| formula | space group | case | theory | remark | result | experiment |
|---|---|---|---|---|---|---|
| cubic GaTl₂LiF₆ (100) surface | Fm-3m | - | DFT (r2SCAN) | - | surface energy 0.34 J/m² | - |
| hexagonal Ni₂ThH₆ | P-62m | - | DFT (r2SCAN) | the magnetic order is undecided | largest atomic moment 0.22 μB; magnetisation 0.00 T; size of the spin polarisation at Fermi level 0.00 %; lead of parallel spins over the best other order 0.0 meV per magnetic atom | - |
| monoclinic Al₄Ta₁₁ | P2/m | - | DFT (r2SCAN) | - | density 13.42 g/cm³; energy above competing phases 26 meV/atom; cohesive energy 7.01 eV/atom; states at Fermi level 0.64 per eV per atom | - |
| cubic Sc₅CuS₈ | F-43m | - | hybrid DFT (HSE06) | - | calculated band gap 2.14 eV | - |
| δ-Al₃Ni₂ (02-21) surface | - | no spin | DFT (r2SCAN) | - | surface energy 2.00 J/m² | - |
| orthorhombic AlTh₂Si₂ | Immm | - | DFT (r2SCAN) | - | volume 22.3 Å³ per atom | - |
| monoclinic TbPO₄ (terbium(III) phosphate) | P2₁/c | - | DFT (r2SCAN) | - | formation energy -3.29 eV per atom | TbPO4 (I41/amd): formation enthalpy -1969 kJ/mol (powder, 298.15 K, oxide-melt solution calorimetry) |
| Ba3Ca2Si2N6 | C2/c | (11-1) surface | DFT (r2SCAN) | - | ionization energy 1.94 eV | - |
| monoclinic V₃Mn₂O₈ | C2/m | - | r2SCAN+U+rVV10 | - | volume 10.9 Å³ per atom | - |
| triclinic C₆H₆O₈N₄ | P-1 | - | r2SCAN+rVV10 | - | bulk modulus 18 GPa | - |
| Sc5As4Te | Immm | - | DFT (r2SCAN) | - | formation energy -1.55 eV per atom | - |
| orthorhombic GaCoMg | Imma | - | DFT (r2SCAN) | - | formation energy -0.20 eV per atom | - |